First-principles data

We ran DFT-PBEsol on Zn substituting for Al in rock-salt AlAs [Fm-3m] (3.7% Zn) and found that its unit-cell edge length a is 5.252 Å, its average distance from the impurity site to the 6 nearest atoms is 2.647 Å and its per-atom volume change ΔV/V0 is 0.007 %. When InAg2AuO2 [P21/m] is calculated with revPBE, the mean density of states in a window of roughly ±0.4 eV centred on EF is 0.140 states/eV per atom. We ran PET-OMat-S (machine-learned potential) on Ga₂Sc₃N₅ [Immm] and found that its volume per atom is 10.9 Å3/atom. When Pt3PdSb8 [R-3] is calculated with PW91, the computed bandgap energy is 0.00 eV. When the (110) chalcopyrite silver gallium telluride surface (6.7 Å thick layer) is calculated with DFT-HSE06, the E_vac − E_CBM is 4.31 eV. We ran LAK on the (110) surface plane of AlTaO₄ (aluminum tantalate) [C2/m] (10.9 Å thick layer) (remark: doubtful: it includes the strain energy of another functional's geometry) and found that its γ_surf is 1.10 J/m2. When the (110) surface of RuPdZnPb [P4mm] (6.8 Å film) is calculated with r2SCAN+SOC, the workfunction is 4.39 eV. We ran DFT-PBEsol on the P_C defect (site 3 of 3) in Hf₆C₅ [C2/m] (1 in every 15 substituted) and found that its substitution energy is 0.56 eV. We ran rev-vdW-DF2 on a sheet of Cu2ReBr6 [R-3] (1 layer) and found that its E_vac − E_CBM is 5.42 eV. When Au substituting for Cu in KCuF3 [Pm-3m] (25% Au) is calculated with revPBE+D3(BJ), the mean density of states in a window of roughly ±0.4 eV centred on EF is 0.299 states/eV per atom. We ran PET-OMat-S (machine-learned potential) on Fe substituting for Ni in CaNiZnP2 [I-4m2] (1 in 5) and found that its substitution energy is 0.49 eV. We ran GFN1-xTB (tight binding) on In₃P₂As [Cm] and found that its volume per atom is 27.0 Å3/atom. We ran MACE-MPA-0 (machine-learned potential) on the (110) CoFeO₂ surface [P4/mmm] (6.3 Å thick layer) (remark: not the ground state) and found that its γ_surf is 0.87 J/m2. We ran DFT (LDA) on LiSe [P6₃/mmc] and found that its computed bandgap energy is 0.00 eV. When Zn₂Mg₂Si₄P₃N₅ [P1] is calculated with SevenNet-l3i5 (machine-learned potential), the volume per atom is 13.9 Å3/atom. When NbVCN [P3m1] is calculated with DFT-PBE, the mean density of states in a window of roughly ±0.4 eV centred on EF is 0.507 states/eV per atom. We ran MACE-MPA-0 (machine-learned potential) on cubic platinum dibismuthide and found that its volume per atom is 26.6 Å3/atom. Experimentally, it has a volume of 25.08 Å³/atom (diffraction). We ran DFT-r2SCAN on the (010) Ti₂SiGe surface [C2/m] (7.3 Å thick layer) and found that its workfunction is 4.11 eV. We ran MACE-MPA-0 (machine-learned potential) on SnPdCu₂ [P2₁/m] and found that its lowest ω_opt(Γ) (< 0 if imaginary) is 63.22 cm-1. We ran DFT-PBEsol on ScTh [P4/mmm] (remark: doubtful: the cell and its end members may not have kept one structure) and found that its mixing energy relative to Th and Sc in the Fm3̄m structure is 8.685 meV atom⁻¹. When a vanadium dopant on a Ti site in SnTiSr₂O₆ [I4/m] (1 in every 4 substituted) is calculated with DFT-PBE, the unit-cell edge length a is 5.655 Å, the c-axis lattice parameter is 8.070 Å, the average distance from the impurity site to the 6 nearest atoms is 1.966 Å and the per-atom volume change ΔV/V0 is -0.269 %. We ran Tersoff (force field) on the (110) SC16 gallium arsenide surface [Pa3̄] (7.3 Å thick layer) (remark: doubtful: the cells may differ in a second way, such as a distortion that only some of them made, so their differences needn't come from the stated change) and found that its γ_surf is 0.80 J/m2. Measurements on GaAs (F-43m) find a surface energy of 0.76 J/m² (single crystal, (110) face, double cantilever beam). When the (100) In₅P₃Sb₂ surface [I4̄m2] (8.7 Å thick layer) is calculated with PBE+D3, the E_vac − E_CBM is 3.76 eV. When the (010) Al₂LiNaO₄ surface [C2/m] (7.1 Å thick layer) is calculated with DFT-PBE, the ionization energy is 5.34 eV.